crystal & symmetry & case & method & remark & result & experiment \\
\hline
ordered GaP$_{0.8}$As$_{0.2}$ & Imm2 & - & optB88-vdW & - & electron effective mass m* 0.07 m₀ & - \\
VReSTe$_3$ & P3m1 & - & rVV10 & - & DOS within ~0.2 eV of E$_F$ 1.014 states/eV per atom & - \\
GeSb$_2$Te$_4$ & R-3m & (0001) biaxial strain, ε = +2.4% & PBEsol & - & ε$_{zz}$ (z normal to the (0001) plane) -3.364 % & - \\
4H-SiC & P63mc & -1% biaxial strain in the (11-20) plane & EDIP (force field) & - & volume 10.2 Å³/atom & unstrained SiC (24-layer polytype, R3m): volume = 10.37 Å³/atom (diffraction) \\
Co4GaBi & P-6m2 & - & SevenNet-0 (machine-learned potential) & - & volume 13.7 Å³/atom & - \\
RhPt & R-3m & under +2.4% shear between [1-100] and [11-20] & r2SCAN & - & DOS within ~0.2 eV of E$_F$ 1.635 states/eV per atom; average electron speed at the Fermi level 4.388 10⁵ m/s; strain energy E$_s$ 2.422 meV per atom; shear stress σ$_s$ 2.308 GPa & - \\
Ge9Si & R3m & -1.5% biaxial strain in the (0001) plane & PBE & - & volume 23.1 Å³/atom & - \\
LiEu$_2$Sn$_7$ & P-4m2 & - & PBE+U & - & ΔE$_f$ -0.30 eV per atom & - \\
HfZrSn2Se8 & - & sheet & LDA (VWN) & - & DOS within ~0.2 eV of E$_F$ 0.199 states/eV per atom & - \\
ordered Ge$_{0.5}$Si$_{0.5}$O$_2$ & C2/m & in the HfSiO$_4$ lattice & PBEsol & - & average distance from each atom to its closest neighbor 1.727 angstrom; mean bond length between the Ge site and its 6 nearest neighbours 2.077 angstrom & - \\
SrPbTi$_2$O$_6$ & I-42m & - & PBEsol & - & volume 12.0 Å³/atom & - \\
ordered MoSe$_{1.5}$Te$_{0.5}$ & P3m1 & - & PBE+D3(BJ) & - & volume 20.8 Å³/atom & - \\
Co$_3$PtNi$_4$Si$_4$ & Pm & - & SevenNet-0 (machine-learned potential) & - & volume 11.4 Å³/atom & - \\
Mg$_3$CdZn$_2$O$_6$ & Cm & (001) biaxial strain, ε = -1.2% & PBEsol & - & strain energy E$_s$ 2.172 meV per atom; mean in-plane stress σ$_∥$ (positive = tensile) -2.115 GPa & - \\
Zn$_6$MnO$_8$ & Fm-3m & - & LDA & - & maximum spin magnetic moment on a single atom 2.381 Bohr magnetons & - \\
Cs$_2$TlBiBr$_6$ & P4/mmm & ordered, space group P4/mmm, 67% unlike pairs & PET-OMAD-S (machine-learned potential) & - & volume 40.8 Å³/atom & - \\
wurtzite AlN & P6$_3$mc & -1.5% (0001) biaxial strain, out-of-plane dimension fixed & MACE-MPA-0 (machine-learned potential) & without LO-TO splitting & top zone-centre optical mode 746 cm^-1 & AlN (F-43m): highest zone-centre phonon = 646 cm⁻¹ (film, infrared spectroscopic ellipsometry) \\
Pt2CuAl & P4/mmm & +3.6% uniaxial strain along [001], other dimensions held & PBEsol & without LO-TO splitting & top zone-centre optical mode 234 cm^-1 & - \\
TiVGa5 & Pmc21 & +1% biaxial strain in the (010) plane & r2SCAN & - & d$_{max}$ from V to its first coordination shell 2.775 angstrom; ε$_{zz}$ (z normal to the (010) plane) -0.476 % & - \\
V$_6$AlP & Pm-3 & - & SevenNet-l3i5 (machine-learned potential) & - & longitudinal sound velocity v$_l$ (polycrystalline) 6.452 km s⁻¹; polycrystalline shear wave velocity 2.892 km s⁻¹; Debye temperature from elastic constants 413.5 K & - \\
ordered Ga$_{0.5}$Al$_{0.5}$N & P3m1 & - & GLLB-SC & - & hole effective mass (harmonic mean over directions) 0.761 m₀ & - \\
Li$_6$CS & P-6m2 & - & PBE & - & ρ 1.450 g/cc; average distance from each atom to its closest neighbor 2.161 angstrom; unit-cell edge length a 3.972 angstrom; unit-cell parameter c 7.184 angstrom; mean bond length between the S site and its 11 nearest neighbours 2.590 angstrom & - \\
Si$_2$CGe & P3m1 & - & rev-vdW-DF2 & - & unit-cell edge length a 3.038 angstrom; unit-cell parameter c 22.19 angstrom; ρ 3.955 g/cc; average distance from each atom to its closest neighbor 2.172 angstrom & - \\
SnGeSi$_4$ & Imm2 & - & PBEsol & - & ΔE$_f$ 0.09 eV per atom & - \\
AgCuHg & Imma & - & r2SCAN+rVV10 & - & DOS within ~0.2 eV of E$_F$ 0.286 states/eV per atom & - \\
Sb & Pm-3m & under 2 GPa & r2SCAN & - & volume 28.5 Å³/atom & Sb (Pm-3m) at ambient pressure: volume = 31.55 Å³/atom (diffraction) \\
TiWAl$_2$Ni$_2$ & Imm2 & - & RPBE & - & DOS within ~0.2 eV of E$_F$ 0.966 states/eV per atom & - \\
hcp Sn & P6$_3$/mmc & under 1.5 GPa & PBE & - & volume 26.8 Å³/atom & Sn (I41/amd) at ambient pressure: volume = 27.05 Å³/atom (diffraction) \\
Rb$_3$Mn$_2$VO$_8$ & P-3m1 & - & r2SCAN & - & computed gap between occupied and unoccupied bands at the sampled k-points (may overestimate the band gap, reported as 0 below 0.1 eV) 0.00 eV & - \\
CuAlO$_2$ & P4/mmm & - & r2SCAN & - & computed bandgap 0.00 eV & - \\
Bi & Pmma & - & LDA & doubtful & volume 33.1 Å³/atom & Bi (R-3m): volume = 35.38 Å³/atom (diffraction) \\
ordered Hf$_{0.5}$Ti$_{0.5}$Si$_2$ & Amm2 & +3% (001) biaxial strain, out-of-plane dimension fixed & PW91 & - & DOS within ~0.2 eV of E$_F$ 0.289 states/eV per atom; strain energy E$_s$ 28.48 meV per atom; mean in-plane stress σ$_∥$ (positive = tensile) 8.965 GPa & - \\